First-principles data

TaSi2 (P3112), neutral H interstitial, 27-atom cell by DFT-PBEsol -> density of electronic states g(E) within roughly 0.4 eV on either side of the Fermi level 0.296 states/eV per atom
hexagonal hafnium diboride, neutral missing B atom, 24-atom host supercell by DFT-PBEsol -> density of electronic states g(E) within roughly 0.4 eV on either side of the Fermi level 0.239 states/eV per atom
InAlN2 (I-42d), (110) surface, 6.6 Å film by DFT (LDA) -> calculated minimum direct band gap 1.370 eV [measured: Al0.5In0.5N (alloy, wurtzite, P63mc): optical gap 2.56 eV (film, sputtered on sapphire, degenerate n-type 10^20-10^21 cm-3, Burstein-Moss shifted)]
GaAl$_{4}$As$_{5}$ (Cm, No. 8), substitutional S impurity at the As site (next to 3 Al and 1 Ga), site fraction 1/15 by DFT-PBEsol -> unit-cell edge length a 6.948 Å, unit-cell edge length b 20.06 Å, c-axis lattice parameter 4.004 Å, mean dopant–neighbour distance over the 4 closest atoms 2.458 Å, relative variation of the volume per atom -0.758 %
zinc-blende AlP (F-43m), (110) surface, 9.7 Å film by r²SCAN+rVV10 -> E$_{surf}$ 1.18 J/m²
ZnGa2S4 (I-42m), (101) surface, 18.6 Å film by MACE-MPA-0 (machine-learned potential) -> E$_{surf}$ 0.45 J/m²
Pd$_{3}$Ru (Imm2, No. 44) by DFT-PBEsol -> formation energy per atom 0.17 eV atom⁻¹
CdGaAlTe4 (C2) by DFT-PBEsol -> V/N 31.5 Å3/atom
WMoS$_{4}$ (Pm, No. 6), sheet, 2-layer-thick film by HSE06@PBE -> calculated bandgap energy 1.79 eV [measured: WMoS4 (alloy, P63/mmc): band gap 2.2 eV (1 layer, 300 K, scanning tunnelling spectroscopy)]
cubic SrF2 (Fm-3m), (311) surface, 10.6 Å film by DFT (LDA) -> ionization energy 7.25 eV [measured: SrF2 (Fm-3m): ionisation energy 10.96 eV (printed as work function, counted from valence band top)]
GaAl$_{2}$NAs$_{2}$ (Imm2, No. 44) by PET-OMAD-S (machine-learned potential) -> G$_{H}$ 49.06 GPa, modulus of elasticity (Hill average) 123.8 GPa, Poisson's ratio (Voigt–Reuss–Hill average) 0.261, polycrystalline longitudinal sound velocity 5.877 km/s, v$_{t}$ (polycrystal) 3.340 km/s, Θ$_{D}$ (elastic) 421.1 K
SnGe$_{4}$STe$_{4}$ (Cm, No. 8), substitutional Br impurity at the Te site (site 4 of 4), site fraction 1/12 by DFT (LDA) -> substitution energy -0.19 eV
SnBiInTe$_{4}$ (R3m, No. 160), sheet, 1-layer-thick film by DFT (LDA) -> formation energy per atom -0.21 eV atom⁻¹
NaBaP (P-62m, No. 189) by MACE-MPA-0 (machine-learned potential) -> formation energy per atom -0.79 eV atom⁻¹
Ti$_{5}$Te$_{2}$Se$_{2}$ (C2/m, No. 12) by DFT-PBEsol -> shortest interatomic distance 2.553 Å
YInAl6O12 (P1) by DFT-r2SCAN (remark: doubtful) -> harmonic mean of the directional hole effective masses 3.361 m₀
InGaN$_{2}$ (R3m, No. 160), substitutional Cd impurity at the In site, site fraction 1/7 by SCAN -> calculated widest band gap in the vicinity of the Fermi level 0.441 eV, calculated ε(lowest unoccupied) − ε(highest occupied) 0.000 eV [measured: In0.5Ga0.5N (alloy, wurtzite, P63mc): band gap 1.75 eV (film, 295 K, optical absorption)]
In3GaSe3S (Pm), sheet, 1 layer by PBE+D3(BJ) -> CBM depth below vacuum 4.36 eV
CdZn$_{4}$SSe$_{4}$(1 0 0) (Imm2, No. 44), film thickness 6.0 Å by RPBE -> ionization energy 5.62 eV
Mg$_{3}$Zn$_{5}$Te$_{8}$ (Cm, No. 8) by HSE06@PBE -> calculated bandgap energy 2.16 eV
AlB$_{2}$N$_{2}$P (Imm2, No. 44) by MACE-MPA-0 (machine-learned potential) -> K$_{0}$ 160 GPa
Sr$_{2}$TiRuO$_{6}$ (P4/mmm, No. 123), neutral missing O atom (next to 2 Ti), 30-atom supercell, referenced to the pure elements by MACE-MPA-0 (machine-learned potential) -> defect formation energy 3.69 eV
NiSi$_{2}$ (nickel disilicide) (Fm-3m, No. 225), (1 1 1) surface, film thickness 6.2 Å by DFT-r2SCAN -> total density of states (TDOS) at E$_{F}$ 0.524 states/eV per atom
MgZnSe2 (R3m), (11-20) surface, 8.2 Å film by PBE+D2 -> CBM depth below vacuum 3.64 eV
W$_{3}$S$_{5}$Te (Cm, No. 8), sheet, 2-layer-thick film by HSE06@PBE (remark: doubtful) -> CBM depth below vacuum 3.00 eV
TiPtPd$_{2}$Si$_{4}$ (Pm, No. 6), neutral Si-on-Pd antisite defect (11-fold site), 32-atom host supercell by DFT (LDA) -> mean outward relaxation of the nearest neighbours around the defect -0.002 Å, maximum displacement of a host atom from its unrelaxed position 0.210 Å
zinc-blende ZnSe (F-43m) by rev-vdW-DF2 -> maximum zone-centre phonon frequency ω$_{max}$ of the modelled cell 198.9 1/cm
HgP$_{4}$(0 1 0) (P2$_{1}$/c, No. 14), film thickness 13.0 Å by PBE0@PBE -> calculated minimum direct band gap 1.737 eV
TiMo2NbS8 (P3m1), Sb substituting for Mo (site 2 of 2), 1 in 6 by vdW-DF-cx -> density of electronic states g(E) within roughly 0.4 eV on either side of the Fermi level 0.409 states/eV per atom
HfZrO$_{4}$ (HZO) (Pc, No. 7), neutral missing O atom (site 3 of 4), 24-atom host supercell by DFT-PBE -> mean outward relaxation of the nearest neighbours around the defect -0.004 Å, maximum displacement of a host atom from its unrelaxed position 0.092 Å
BaCaTiNbO$_{6}$ (P4mm, No. 99) by DFT-PBE -> ρ$_{calc}$ 5.276 g/cc, ⟨d$_{NN}$⟩ 2.139 Å, unit-cell edge length a 4.024 Å, c-axis lattice parameter 8.051 Å, mean separation ⟨d⟩ between barium and its 12 closest neighbors 2.889 Å, mean separation ⟨d⟩ between calcium and its 12 closest neighbors 2.815 Å
Sn$_{4}$Ge$_{2}$SeTe$_{5}$ (P3m1, No. 156) by DFT-PBE -> unit-cell edge length a 4.368 Å, c-axis lattice parameter 22.16 Å